DFT results

hexagonal As₃S₃Si₃TeW₂ in P6̄, temperature: 300 by Boltzmann equation in r2SCAN+rVV10 → isotropic average of the lattice thermal conductivity tensor at 300 K (Boltzmann transport, r2SCAN meta-GGA) 42.66 W m⁻¹ K⁻¹, mean fractional phonon linewidth at T = 300 K from r²SCAN Boltzmann transport calculations 0.21 %, relative coherence contribution to the lattice thermal conductivity at 300 K (BTE, r2SCAN) 0.44 %
tetragonal Ag₂MgSiTe₄ in I4̄2m, temperature: 300 by Boltzmann equation in r2SCAN+rVV10 → isotropic average of the lattice thermal conductivity tensor at 300 K (Boltzmann transport, r2SCAN meta-GGA) 0.97 W m⁻¹ K⁻¹, r2SCAN BTE phonon thermal conductivity κ_ph in the direction of poorest heat conduction at 300 K 0.72 W m⁻¹ K⁻¹, ratio of κ_L in the most conductive direction to that in the least conductive at 300 K (Boltzmann transport, r²SCAN) 1.52, mean fractional phonon linewidth at T = 300 K from r²SCAN Boltzmann transport calculations 4.37 %, relative coherence contribution to the lattice thermal conductivity at 300 K (BTE, r2SCAN) 9.96 %
hexagonal intermetallic Cs₂LiBi in P6₃/mmc, temperature: 300 by Boltzmann equation in r2SCAN+rVV10 → isotropic average of the lattice thermal conductivity tensor at 300 K (Boltzmann transport, r2SCAN meta-GGA) 0.50 W m⁻¹ K⁻¹, r2SCAN BTE phonon thermal conductivity κ_ph in the direction of poorest heat conduction at 300 K 0.40 W m⁻¹ K⁻¹, ratio of κ_L in the most conductive direction to that in the least conductive at 300 K (Boltzmann transport, r²SCAN) 1.72, mean fractional phonon linewidth at T = 300 K from r²SCAN Boltzmann transport calculations 7.33 %, relative coherence contribution to the lattice thermal conductivity at 300 K (BTE, r2SCAN) 13.35 %
monoclinic tungsten molybdenum telluride (WMoTe₄) in Cm, temperature: 300 by Boltzmann equation in r2SCAN+rVV10 → isotropic average of the lattice thermal conductivity tensor at 300 K (Boltzmann transport, r2SCAN meta-GGA) 11.70 W m⁻¹ K⁻¹, r2SCAN BTE phonon thermal conductivity κ_ph in the direction of poorest heat conduction at 300 K 2.03 W m⁻¹ K⁻¹, ratio of κ_L in the most conductive direction to that in the least conductive at 300 K (Boltzmann transport, r²SCAN) 8.81, mean fractional phonon linewidth at T = 300 K from r²SCAN Boltzmann transport calculations 0.38 %
monoclinic AgCsIn₃RbTe₆ in C2/c, temperature: 300 by Boltzmann equation in r2SCAN → isotropic average of the lattice thermal conductivity tensor at 300 K (Boltzmann transport, r2SCAN meta-GGA) 0.23 W m⁻¹ K⁻¹, r2SCAN BTE phonon thermal conductivity κ_ph in the direction of poorest heat conduction at 300 K 0.18 W m⁻¹ K⁻¹, ratio of κ_L in the most conductive direction to that in the least conductive at 300 K (Boltzmann transport, r²SCAN) 1.47, mean phonon Γ/ω (r2SCAN, 300 K) 7.1 %, wave-like tunneling fraction of the lattice thermal conductivity at 300 K calculated with r2SCAN 58 %
monoclinic AsPt₈S₁₅ in P2/m, temperature: 300 by Boltzmann equation in r2SCAN → isotropic average of the lattice thermal conductivity tensor at 300 K (Boltzmann transport, r2SCAN meta-GGA) 47.26 W m⁻¹ K⁻¹, mean phonon Γ/ω (r2SCAN, 300 K) 0.3 %, relative coherence contribution to the lattice thermal conductivity at 300 K (BTE, r2SCAN) 0.45 %
tetragonal zinc beryllium oxide (ZnBeO₂) in I4̄2d, temperature: 300 by Boltzmann equation in r2SCAN → isotropic average of the lattice thermal conductivity tensor at 300 K (Boltzmann transport, r2SCAN meta-GGA) 26.67 W m⁻¹ K⁻¹, r2SCAN BTE phonon thermal conductivity κ_ph in the direction of poorest heat conduction at 300 K 23.49 W m⁻¹ K⁻¹, ratio of κ_L in the most conductive direction to that in the least conductive at 300 K (Boltzmann transport, r²SCAN) 1.20, mean fractional phonon linewidth at T = 300 K from r²SCAN Boltzmann transport calculations 0.89 %, relative coherence contribution to the lattice thermal conductivity at 300 K (BTE, r2SCAN) 1.14 %
beta-cristobalite-type germanium dioxide in I4̄2d, temperature: 300, grain: 20 by Boltzmann equation in r2SCAN → isotropic average of the lattice thermal conductivity tensor at 300 K (Boltzmann transport, r2SCAN meta-GGA) 10.58 W m⁻¹ K⁻¹, r2SCAN BTE phonon thermal conductivity κ_ph in the direction of poorest heat conduction at 300 K 7.92 W m⁻¹ K⁻¹, ratio of κ_L in the most conductive direction to that in the least conductive at 300 K (Boltzmann transport, r²SCAN) 1.50, mean fractional phonon linewidth at T = 300 K from r²SCAN Boltzmann transport calculations 1.61 %, relative coherence contribution to the lattice thermal conductivity at 300 K (BTE, r2SCAN) 1.85 %, r²SCAN κ_l,avg at T = 300 K and grain size d = 20 nm 4.7 W m⁻¹ K⁻¹; vs measured: GeO2 (P42/mnm): thermal conductivity 52.9 W/(m K) (film, 1100 nm, along c, 300 K, time-domain thermoreflectance)